fcc platinum / HSEsol+SOC / theoretical band gap: 0.00 eV; vs measured: band gap 0 eV (a metal, no gap)
Ag3InGa2S6 (C2/m) / HSE / theoretical band gap: 1.95 eV